Computed values

According to DFT-r2SCAN, SrRhPb (Pnma) has a density of 8.85 g/cm³, an energy above competing phases of 46 meV/atom, a cohesive energy of 3.83 eV/atom and a states at Fermi level of 0.66 per eV per atom.
According to DFT-r2SCAN, La4Au2O (Fd-3m) has an energy of formation of -1.4 eV per atom.
At the r²SCAN+U+rVV10 level, MgCoO2 (P21/m) shows a density of 5.08 g/cm³ and an energy above competing phases of 5 meV/atom.
At the DFT-r2SCAN level, Hf2GaC (P63/mmc) shows a shear modulus of 110 GPa and a Young's modulus of 266 GPa.
According to r²SCAN+rVV10, Ni2MnGa (I4/mmm) has an energy of formation of -0.4 eV per atom. In experiments on Ni2MnGa (Fm-3m), the formation enthalpy is -119.2 kJ/mol, or -0.3089 eV/atom (298 K, direct reaction calorimetry).
According to DFT-r2SCAN, a (10-14)-oriented surface of MnCo5Ga4 (R-3m) has a surface energy of 2.1 J/m².
At the the RPA on formation and cohesion (on r²SCAN's orbitals) level, BaNiZn2 (Cmcm) shows a formation energy by the RPA of -0.21 eV per atom and a cohesive energy by the RPA of 2.27 eV per atom.
At the HSEsol level, Mg16Cd7GeTe8Se16 (Pm) shows an energy of formation of -1.0 eV per atom.